DFT results

- NiGa3O3 (P1, triclinic): r²SCAN volume 10.9 Å³/atom
- Bi2CoO5 (P1): r2SCAN+U+rVV10 volume 13.1 Å³/atom
- PtGeO4 (Cmmm), no spin: r²SCAN volume 10.1 Å³/atom
- NbTeF2 (P-1): r2SCAN+rVV10 volume 18.7 Å³/atom
- Cu2Fe2WS5 (P-1, triclinic): r2SCAN+rVV10 volume 17.4 Å³/atom
- CdBr2Cl3 (P-1, triclinic), spin-paired calculation: r2SCAN+rVV10 volume 28.2 Å³/atom
- LaAgSb2O5 (P-1): r2SCAN+rVV10 volume 19.1 Å³/atom
- TiMn2Rh (F-43m, cubic): r²SCAN volume 14.6 Å³/atom
- Na2WSe3S (Pnma, orthorhombic), spin-paired calculation: r²SCAN volume 29.1 Å³/atom
- Al2O3 (P61): r²SCAN volume 12.0 Å³/atom; vs experiment: Al2O3 (R-3c): volume = 8.47 Å³/atom (300 K, diffraction)
- AlTiN (P3m1, trigonal): r²SCAN volume 12.7 Å³/atom
- HfZr4C4 (P41, tetragonal): r²SCAN volume 14.5 Å³/atom